When stannite CZSiS ((110) in-plane biaxial strain of +1.6%, no out-of-plane cell relaxation) is calculated with DFT (LDA), the theoretical energy band gap is 1.00 eV. As measured, unstrained Cu2ZnSiS4 (orthorhombic, wurtzite-derived, Pmn21) has a band gap of 3.04 eV. We ran vdW-DF2 on In2Al4AsPSb4 (space group Cm) (+1.12% shear strain between [001] and [010]) (remark: doubtful: the k-mesh, or the interpolation on it, may be too coarse) and found that its strain-induced change in total energy is 0.186 meV atom⁻¹ and its shearing stress is 0.189 GPa. We ran DFT (r2SCAN) on Bi₂AgPd₉ (space group P4/mmm) and found that its heat of formation is -0.19 eV/atom. When Cu2NiSnO4 (space group P2/m) (spins up-down-up-down) is calculated with HSEsol (remark: doubtful: the k-points may have missed a band edge, or a crossing of bands), the theoretical energy band gap is 2.04 eV. When Al₄BAs₄Sb (space group R3m) is calculated with DFT (r2SCAN), the density is 4.006 g/cm3, the mean nearest-neighbour (NN) spacing is 2.375 Å, the a is 3.973 Å, the unit-cell parameter c is 49.13 Å and the average of the 4 shortest interatomic distances from the Al site is 2.479 Å. When InIr₄Y₂Ge₃ (space group P4̄m2) is calculated with PET-OMat-S (machine-learned potential), the arithmetic mean of the Voigt and Reuss shear moduli is 34.28 GPa, the isotropic Young's modulus in the Voigt–Reuss–Hill (VRH) scheme is 95.30 GPa, the C11 is 172.7 GPa, the C12 is 129.7 GPa, the C13 is 127.0 GPa and the C33 is 187.8 GPa. When L12 Pt₃Hf is calculated with DFT (r2SCAN), the bulk modulus is 255 GPa. When C4H4O2 (space group P21) (at 0.5 GPa) is calculated with DFT (LDA) (remark: doubtful), the hole conductivity effective mass (directional harmonic mean) is 2.701 m_e. When PbMg5S6 (space group P3m1) is calculated with PET-OMat-S (machine-learned potential) (remark: without LO-TO splitting), the ω_max(Γ) is 380 1/cm. When FeYB (space group P4/nmm) (+3% (001) biaxial strain) is calculated with MACE-MPA-0 (machine-learned potential), the strain-induced change in total energy is 12.70 meV atom⁻¹ and the mean in-plane stress σ_∥ (positive = tensile) is 4.274 GPa. We ran MS1 on W (space group Pm-3n) (-1.5% uniaxial strain along [110]) and found that its volume is 15.9 Å^3/atom. As measured, unstrained W (Pm-3n) has a volume of 16.42 Å³/atom (diffraction). We ran DFT (r2SCAN) on CrV₂HfN₄ (space group Cmmm) (using the TiV₂CrN₄ cell parameters) and found that its electronic density of states near the Fermi level (within about 0.2 eV) is 0.552 states/eV per atom, its spin polarization ratio near the Fermi energy is 58.60 % and its maximum spin magnetic moment on a single atom is 2.672 μB. When K₅H₄Br (space group R3̄m) is calculated with WC (remark: doubtful), the m_e* is 0.61 m_e. We ran DFT (LDA) on CIN (space group P4/nmm) and found that its volume is 25.4 Å^3/atom. We ran DFT (LDA) on delafossite silver aluminum oxide (space group R3̄m) (under uniaxial strain of +0.75% in the [112̄0] direction) (remark: doubtful) and found that its hole conductivity effective mass (directional harmonic mean) is 1.124 m_e. We ran rSCAN on Tl2MnF5 (space group P4/mmm) and found that its theoretical energy band gap is 0.26 eV.